DFT results

Q: What does SOGGA give for tetragonal SrAuAl3 (I4mm, no. 107)?
A: The theoretical band-gap energy is 0.00 eV.

Task: estimate the r2SCAN0 result for antiperovskite Ca3SnO (Pm-3m, no. 221) (-3% [111] uniaxial strain).
Answer: theoretical band-gap energy 1.21 eV

Q: What does DFT-HSE06 give for MgHfF6 (R-3)?
A: The theoretical band-gap energy is 9.71 eV.

Task: estimate the PBEsol+DMFT result for MgTi2O4 (Fd-3m) (+2% uniaxial strain along [001], other dimensions held).
Answer: theoretical band-gap energy 0.00 eV

Task: estimate the PBEsol+D3(BJ) result for tetragonal CdHgTe2 (P-4m2, no. 115).
Answer: theoretical band-gap energy 0.00 eV

Q: What does DFT-PBEsol give for rhombohedral SrPdH2 (R-3m, no. 166) (in the BaPdH2 lattice)?
A: The theoretical band-gap energy is 1.21 eV.

Q: What does DD-r2SCANH give for tetragonal CsRbMg2P2 (P4mm, no. 99)?
A: The theoretical band-gap energy is 2.79 eV.

Task: estimate the DFT-HSE06 result for orthorhombic CaO2 (Cmcm, no. 63) (-1.5% (001) biaxial strain).
Answer: theoretical band-gap energy 4.54 eV

Q: What does DFT-HSE06 give for Sr2Cu2MgO2Se2 (I4/mmm)?
A: The theoretical band-gap energy is 2.38 eV.

Task: estimate the r2SCAN+rVV10 result for rhombohedral MnPtF6 (R-3, no. 148).
Answer: theoretical band-gap energy 2.07 eV

Q: What does DFT (LDA) give for ZrSn2S6 (C2/m) (remark: doubtful: the gap is so narrow that the bands may be crossed or inverted)?
A: The theoretical band-gap energy is 0.13 eV.

Task: estimate the DFT-HSE06 result for SnCu (Cmcm).
Answer: theoretical band-gap energy 0.00 eV

Task: estimate the rev-vdW-DF2 result for LaYS3 (Cmcm).
Answer: theoretical band-gap energy 0.67 eV
When LaYS3 (P21/m) is measured, the band gap is 2.0 eV (at an unstated temperature).

Q: What does optB86b-vdW give for rhombohedral Al3B2As5 (R3m, no. 160)?
A: The theoretical band-gap energy is 0.43 eV.

Task: estimate the rSCAN result for orthorhombic CdZn3Se4 (Pmm2, no. 25).
Answer: theoretical band-gap energy 1.45 eV
In the lab, CdZn3Se4 (alloy, F-43m) shows a band gap of 2.46 eV (film, 15 K, photoluminescence).

Q: What does WC give for trigonal ScInW2O8 (P-3m1, no. 164) (under 8 GPa)?
A: The theoretical band-gap energy is 2.13 eV.